Calculated properties

ordered Hf₀.₂₅Zr₀.₂₅Ti₀.₅O₂ [I-4, tetragonal] | r2SCAN meta-GGA | computed widest gap in the density of states around EF: 3.602 eV | computed energy gap between occupied and unoccupied states: 3.602 eV
wurtzite gallium(III) arsenide, (11-20) surface, 6.0 Å thick film | HSE06@PBE | computed direct band gap: 1.956 eV; vs expt.: bulk GaAs (cubic, F-43m): band gap 1.35 eV
AlGaInAs₃ [Imm2, orthorhombic] | PBEsol+D3 | computed direct band gap: 0.476 eV
TaWS₃Se [P3m1, trigonal] | rVV10 | density of states within about 0.4 eV of the Fermi energy: 0.353 states/eV per atom
WTaS₂Se₂ [P-6m2, hexagonal] | vdW-DF-C09 (remark: doubtful) | density of states within about 0.4 eV of the Fermi energy: 0.366 states/eV per atom
W2SSe3 [C2/m], sheet, 1 layer | PBE+D3(BJ) (remark: doubtful) | E_vac − E_CBM: 3.36 eV
BiSb₃SeS₂Te₃ [Cm, monoclinic] | PBE+D3(BJ) | average volume per atom: 28.3 Å3/atom
NaTl-type ZnLi [Fd-3m, cubic] | DFT (PBE) | average volume per atom: 14.7 Å3/atom; vs expt.: volume 15.14 Å³/atom (diffraction)
NbC (niobium monocarbide) [F-43m, cubic], (110) surface, 5.1 Å thick film | PW91 | work function φ: 3.96 eV; vs expt.: NbC (Fm-3m): work function 3.8 eV
galena (PbS) [Fm-3m], (001) surface, 17.7 Å film | PW91 | E_vac − E_CBM: 3.37 eV; vs expt.: PbS (Fm-3m): electron affinity 4.6 eV (300 K)
Al₂InSb₃ [P1, triclinic], neutral V_In center (site 2 of 2), 24-atom supercell, referenced to the pure elements | PET-OMAD-S (machine-learned potential) | ΔEf: 2.32 eV
matlockite-type BaFCl [P4/nmm], neutral F vacancy, 24-atom cell | mBJ | total magnetization of the cell: 1 Bohr magnetons | maximum spin magnetic moment on a single atom: 0.002 Bohr magnetons